DFT results

| crystal | space group | system | theory | mean atomic volume [Å³/atom] | measured |
|---|---|---|---|---|---|
| rhombohedral ordered Sn₀.₅Ge₀.₃Si₀.₂ | #160 | - | GGA-PBEsol | 28.0 | - |
| rhombohedral BaAg₂Sn | #166 | - | r2SCAN meta-GGA | 28.6 | - |
| wurtzite SiC | - | -1.2% uniaxial strain along [1-100] | GFN1-xTB (tight binding) | 11.2 | unstrained SiC (P63mc): volume = 10.34 Å³/atom (diffraction) |
| tetragonal Ta₂CoRu₅ | #139 | - | DFT-LDA | 13.7 | - |
| rhombohedral Pb₇Si | #160 | - | r2SCAN+SOC | 39.1 | - |
| trigonal Ce₂O₂Te | #164 | - | LDA+U | 20.8 | Ce2O2Te (I4/mmm): volume = 21.38 Å³/atom (diffraction) |
| cubic Ba₂CdSeO₆ | #225 | - | GGA-PBEsol | 13.5 | - |
| PdAuIn2 | P-3m1 | +3% biaxial strain in the (0001) plane | GGA-PBEsol | 21.7 | - |
| trigonal TiSi₂Se₆ | #162 | - | HISS | 20.1 | - |
| Ga2O3 | R-3 | at 9 GPa | r2SCAN meta-GGA | 9.7 | Ga2O3 (C2/m) at ambient pressure: volume = 10.44 Å³/atom (273 K, diffraction) |
| Ti2IrNi3 | R-3m | - | GGA-PBEsol | 12.9 | - |
| tetragonal CdPbBi₂ | #122 | - | r2SCAN+SOC | 40.5 | - |